HSE run on cubic perovskite cesium tin fluoride finished: calculated E_g = 2.20 eV
r²SCAN run on monoclinic SrS2 (strontium disulfide) (space group C2/c) finished: calculated E_g = 1.71 eV; vs measured: SrS2 (C2/c): band gap = 2.47 eV (nanostructure, diffuse reflectance)
r²SCAN run on monoclinic VO2F (vanadium dioxyfluoride) (space group P21) finished: calculated E_g = 1.75 eV
HSE run on tetragonal Tl5Se2Cl (space group P4/ncc) finished: calculated E_g = 0.72 eV
HSE run on Ac2O2(CN2) (space group P-3m1) finished: calculated E_g = 4.60 eV
HSE run on rhombohedral MgGaF3 (space group R3m) finished: calculated E_g = 4.66 eV
GGA-PBEsol run on monoclinic Y6Ir2Br7 (space group C2/m) finished: calculated E_g = 0.00 eV
evGW0 run on rhombohedral In6WO12 (space group R-3) finished: calculated E_g = 3.89 eV
r²SCAN run on monoclinic Ti3Rh5 (space group P21/m) finished: calculated E_g = 0.00 eV
GW (G0W0@r2SCAN) run on trigonal SeS2 (selenium disulfide) (space group P-3m1), start: r²SCAN finished: calculated E_g = 0.83 eV
HSE run on rhombohedral K3(CO3)F (space group R3m) finished: calculated E_g = 5.73 eV
HSE run on monoclinic PbAl2I8 (space group P2/c) finished: calculated E_g = 3.64 eV
r²SCAN run on triclinic MgBeIn2Te5 (space group P1) finished: calculated E_g = 1.76 eV
HSE run on Mg2TaN3 (space group Imm2) finished: calculated E_g = 2.20 eV
HSE run on monoclinic ScSiB3O8 (space group P21/c) finished: calculated E_g = 5.64 eV
GGA-PBEsol run on orthorhombic RbLiTiO3 (space group Cmcm) finished: calculated E_g = 3.40 eV
r²SCAN run on cubic Ni3RuAl4 (space group Im-3m) finished: calculated E_g = 0.00 eV
HSE run on M-niobium pentoxide finished: calculated E_g = 2.85 eV; vs measured: Nb2O5 (phase not stated): band gap = 3.48 eV
GW (G0W0@r2SCAN) run on wurtzite beryllium sulfide (space group P63mc) finished: calculated E_g = 5.41 eV; vs measured: BeS (F-43m): band gap = 5.5 eV
HSE run on orthorhombic LuCuS2 (space group Pnma) finished: calculated E_g = 2.69 eV
DD-r2SCANH with spin-orbit coupling run on monoclinic Rb2TaO3(OH) (space group Cm) finished: calculated E_g = 5.17 eV
r²SCAN run on BaH2 (space group P63/mmc) finished: calculated E_g = 2.29 eV
HSE run on orthorhombic NaLi2H3 (space group Cmc21) finished: calculated E_g = 4.98 eV
DD-r2SCANH with spin-orbit coupling run on hexagonal AcBr3 (actinium bromide) (space group P63/m) finished: calculated E_g = 6.08 eV